DFT results

- SiGe5 [P-4m2, no. 115]: r²SCAN+rVV10 average volume per atom 22.1 Å³ per atom
- Na2AuCoO4 [Cm], -0.75% biaxial strain in the (100) plane: HSE12s largest local spin magnetic moment μ_spin 1.842 μ_B, energy difference ΔE with respect to the unstrained lattice 0.533 meV/atom, direction-averaged in-plane stress σ_ip (positive for tension) -0.822 GPa
- A15 Nb3Ga [Pm-3n]: mBEEF formation enthalpy -0.25 eV per atom
- VPd2Ag [P4/mmm]: HSE06 average volume per atom 15.0 Å³ per atom
- MoScC2 [P6_3/mmc, no. 194]: PET-MAD-S 1.6 (machine-learned potential) (remark: without LO-TO splitting) top zone-centre optical mode 728 1/cm
- HgBaSe2 [Amm2, no. 38], +2% uniaxial strain along [100]: EV93 calculated smallest direct gap 1.540 eV [observed: unstrained HgBaSe2 (Pmc21): band gap 1.56 eV (optical diffuse reflectance spectroscopy)]
- AlMn2Ge [I4mm, no. 107]: HSE06 (remark: doubtful: the cells may be in different spin or electronic states, so their differences needn't come from the stated change) N(E) within ~0.2 eV of E_F 0.242 states/eV per atom, mean Fermi speed 3.674 10⁵ m/s
- WVZr [P4/nmm, no. 129], on the lattice of TiVW: PBEsol intrinsic resistivity at 300 K 31.0 μΩ cm
- FeLaGe3 [I4mm, no. 107]: r2SCAN N(E) within ~0.2 eV of E_F 0.485 states/eV per atom
- GaNi3Ba2 [Pmm2, no. 25]: HSE06 Θ_D (elastic) 223.5 K
- BaZn3Ga [I4mm]: PET-OMAD-S (machine-learned potential) average volume per atom 21.2 Å³ per atom
- SiC [Ama2, no. 40]: PBEsol N(E) within ~0.4 eV of E_F 0.185 states/eV per atom
- 2H-TaSe2 [P6_3/mmc, no. 194], +3.38% shear strain between [1-100] and [0001]: rVV10 N(E) within ~0.2 eV of E_F 0.865 states/eV per atom, energy difference ΔE with respect to the unstrained lattice 0.544 meV/atom, shear stress τ 0.221 GPa
- TiZr2VN4 [Cmmm, no. 65]: r2SCAN (remark: doubtful) formation enthalpy -1.73 eV per atom
- CuSiO3 [Pmma, no. 51], -1.5% uniaxial strain along [010]: r²SCAN+D3(BJ) (remark: not the ground state) minimum optical phonon frequency ω_min at the Γ point (imaginary modes negative) 46.60 1/cm
- ordered Zr0.25Ti0.75N [I4/mmm, no. 139]: WC N(E) within ~0.2 eV of E_F 0.416 states/eV per atom